ordered Sc<sub>0.75</sub>Ga<sub>0.25</sub>N (No. 187)
functional: hybrid DFT (HSE06)
calculated band gap: 2.5 eV

Sc<sub>4</sub>CoCu<sub>3</sub> (No. 123)
functional: DFT (r2SCAN)
polycrystalline transverse sound velocity: 2.987 km/s
Debye characteristic temperature from elastic data: 388.5 K

SrAg<sub>2</sub>S<sub>2</sub> (No. 15)
functional: hybrid DFT (HSE06)
ρ: 5.186 g/cm3
average nearest-neighbor distance: 2.616 Å
a: 4.770 Å
b lattice parameter: 15.72 Å
lattice constant c: 6.284 Å
lattice angle β of the conventional cell: 92.57 deg

CoPtNi<sub>2</sub>Si<sub>4</sub> (No. 25)
functional: DFT (LDA)
remark: doubtful: the average over energy may be far from the value at the Fermi level itself, and can even change the other way
electronic density of states near the Fermi level (within about 0.2 eV): 0.234 states/eV per atom

MoMnNi<sub>6</sub> (No. 187)
functional: MACE-MPA-0 (machine-learned potential)
Voigt–Reuss–Hill shear modulus: 89.77 GPa
E<sub>Hill</sub>: 235.1 GPa
elastic constant C<sub>11</sub>: 344.9 GPa
elastic constant C<sub>12</sub>: 151.2 GPa
elastic constant C<sub>13</sub>: 125.3 GPa
elastic constant C<sub>33</sub>: 359.8 GPa

TaMo<sub>2</sub>S<sub>2</sub>Se<sub>4</sub> (No. 156)
functional: DFT (LDA)
calculated band gap: 0.0 eV

UAsTe (P4/nmm)
functional: optB86b-vdW
mean atomic volume: 25 Å^3/atom
measured: volume 25.36 Å³/atom (diffraction)

MoRh2Al5 (Cm)
functional: PET-OMAD-S (machine-learned potential)
mean atomic volume: 14 Å^3/atom